| crystal | symmetry | system | functional | remark | result | lab value |
|---|---|---|---|---|---|---|
| orthorhombic ZrTi₂VC₄ | Pmmm | - | GFN1-xTB (tight binding) | - | shear modulus (Hill average) 127.0 GPa; Young's modulus (Hill average) 325.6 GPa; Poisson's ratio (Hill average) 0.281; longitudinal speed of sound in a polycrystal 8.348 km/s; transverse speed of sound in a polycrystal 4.604 km/s; elastic Debye temperature 711.3 K | - |
| Sr2TiTaO6 | P4/mmm | - | LDA | doubtful: it includes the strain energy of another functional's geometry | formation energy -3.4 eV/atom | - |
| CdCl2-type nickel chloride | - | -2% biaxial strain parallel to (0001) | rev-vdW-DF2 | - | largest spin moment on one atom 1.414 μB; energy relative to the unstrained cell 6.767 meV/atom; mean in-plane stress, positive in tension -2.575 GPa | unstrained NiCl2 (R-3m): ordered moment 2.11 μB (for Ni) |
| rhombohedral LiPtF₆ | R-3 | - | GGA-PBEsol | - | volume 12 Å³/atom | - |
| trigonal VSn₂S₆ | P-3m1 | at 3 gigapascals | r²SCAN+rVV10 | - | density of states within about 0.2 eV of the Fermi level 0.280 states/eV per atom; spin polarisation near the Fermi level 85.84 %; largest spin moment on one atom 1.399 μB | - |
| monoclinic SnPbTeSe | Cm | - | SevenNet-0 (machine-learned potential) | doubtful | formation energy -0.4 eV/atom | - |
| AlB2-type holmium diboride | - | -2% biaxial strain parallel to (0001) | MACE-MPA-0 (machine-learned potential) | - | volume 11 Å³/atom | unstrained HoB2 (P6/mmm): volume 11.85 Å³/atom (diffraction) |
| cubic V (vanadium) | Im-3m | - | r²SCAN | - | density of states within about 0.2 eV of the Fermi level 1.673 states/eV per atom; mean Fermi velocity 4.124 10⁵ m/s; Drude plasma energy (mean over directions) 8.188 eV; resistivity times mean free path, ρλ (mean over directions) 3.535 10⁻¹⁶ Ω m² | plasma energy 4.9 eV (295 K, Drude fit) |